As8 Ge15 P24 Ti1 Zn16(1-11) surface (space group P1) / r²SCAN / surface energy: 0.94 J/m2
rock-salt LaSe (space group Fm-3m) / r2SCAN+rVV10 / calculated band gap: 0.00 eV; vs measured: band gap = 0 eV (NaCl type, a metal, no gap)
isoferroplatinum (FePt3), (111) surface / r²SCAN (remark: on (111), nearest to Pt) / barrier to splitting adsorbed H2S in r2SCAN: 0.07 eV / transition-state energy for splitting H2S in r2SCAN: -0.703 eV
Na2ZnGeO4 (space group Pc) / HSE06 / calculated least direct gap: 4.65 eV / calculated band gap with spin-orbit coupling: 4.60 eV
P2 Sr1 Zn2(11-20) surface (space group P-3m1) / r2SCAN+rVV10 / semilocal ionisation energy: 3.88 eV / semilocal electron affinity: 2.83 eV; vs measured: P2 Sr1 Zn2 (P-3m1): ionisation energy = 5 eV (powder, photoelectron yield spectroscopy)
Bi4SbS7 (space group Cm) / r2SCAN+rVV10 / energy of formation: -0.34 eV/atom
B1 Sb1 Si2(116) surface (space group I-42d) / r²SCAN / surface energy: 1.16 J/m2
Ga7 Pt8 Ru1 Sn8 (space group F-43m) / r²SCAN / volume: 19.8 Å³/atom
CuIn5S8 (space group P-42m) / r²SCAN / density: 4.25 g/cm³ / energy above competing phases: 38 meV/atom / cohesive energy: 3.52 eV/atom; vs measured: Cu0.5In2.5S4 (alloy, spinel, Fd-3m): density = 4.85 g/cm³ (X-ray density)
Cu2 Hf1 Te3 (space group C2/m), interstitial H atom / the study of a defect in HSE06 (with r2SCAN+rVV10's lattice and size correction) / formation energy of interstitial H⁺ at the valence-band top, from H2 gas, by HSE06: 1.94 eV
Au2 Zn1 (space group I4/mmm) / r²SCAN / net moment: 0.00 μB/atom
ZrGeTe3 (space group C2/m) / HSE06 / calculated band gap: 0.00 eV
CuAl2-type Ta2Ni / r²SCAN / density: 15.06 g/cm³ / cohesive energy: 7.11 eV/atom / states at Fermi level: 0.847 per eV per atom
Ge2 K1 Ni3 (space group P6_3/mmc) / r²SCAN / density: 5.61 g/cm³ / energy above competing phases: 41 meV/atom / cohesive energy: 3.98 eV/atom / states at Fermi level: 0.50 per eV per atom
Bi1 Ho1 Se3 (space group Pnma) / r2SCAN+rVV10 / density: 7.81 g/cm³ / energy above competing phases: 61 meV/atom
O1 Zr3 (space group R-3c) / r²SCAN / volume: 18.0 Å³/atom; vs measured: volume = 17.83 Å³/atom (diffraction)
Ca1 Cu3 Ga2 (space group P6/mmm) / r2SCAN+rVV10 / density: 6.52 g/cm³ / cohesive energy: 3.73 eV/atom / states at Fermi level: 0.359 per eV per atom
Cu3SbS4 (space group P-43m), (111) surface / BEEF-vdW, on RPBE's structures / adsorption energy of H by BEEF-vdW: -0.61 eV
Be2 Zr1(10-11) surface (space group P6/mmm) / r²SCAN / work function: 3.68 eV
HgZn2Se3 (space group Cc) / r2SCAN+rVV10 / calculated band gap: 0.87 eV
HfTi3N4 (space group Cmmm), dilute Si solute / r²SCAN / heat of solution of Si on N's site: 3.34 eV / heat of solution of Si on N's site at saturation: 4.13 eV / change of volume by one atom of Si on N's site: 12.5 Å³
Mg2 O7 Ta2 (space group P2_1/c) / r²SCAN / energy of formation: -3.01 eV/atom
As3 Ge1 Pd4 (space group Pm) / r²SCAN / net moment: 0.00 μB/atom
ordered CdSe0.8S0.2 (space group R3m) / r2SCAN+rVV10 / flatness of the equilibrium shape: 1 / mean surface energy of the equilibrium shape: 0.488 J/m² / sphericity of the equilibrium shape: 0.90